Simulation summary

Crystal	Symmetry	Case	Method	Result	experimental value
MgSnC2N4	R-3m	-	r2SCAN meta-GGA	incompressibility 78 GPa	-
platinum(II) sulfide	P42/m	under biaxial strain of +2% in the (100) plane	HSE06 hybrid DFT	volume 17.3 Å^3/atom	unstrained PtS (P42/mmc): volume 18.36 Å³/atom (diffraction)
NdPd2Sn2	I4/mmm	-1% uniaxial strain parallel to [100]	HSEsol	theoretical energy gap 0.00 eV	-
MgCuMo2O8	P2	-	r2SCAN meta-GGA	net magnetization 0.08 μ_B/atom	-
cadmium germanium arsenide	Ama2	-	r2SCAN meta-GGA	D_calc 5.405 g/cm^3; average nearest-neighbour interatomic distance 2.474 Å; lattice constant a 8.421 Å; unit cell dimension b 8.428 Å; unit-cell parameter c 11.60 Å; avg. NN distance at the Ge site (4 neighbors) 2.500 Å	CdGeAs2 (amorphous): density 5.35 g/cm³ (melt-quenched glass)
Li2MoO4	Fd-3m	-	LAK	effective mass of electrons 2.48 mₑ	-
Pb3WO6	Fm-3m	under 3 GPa pressure	r2SCAN meta-GGA	lattice constant a 8.540 Å; D_calc 9.614 g/cm^3; average nearest-neighbour interatomic distance 2.179 Å; shortest Pb nearest-neighbour distance 2.360 Å; first-shell Pb bond distance (max.) 3.028 Å; dilatation ΔV/V -2.333 %	-
Pb7SSe5Te	R3m	-	HSE06 hybrid DFT	theoretical energy gap 0.82 eV	-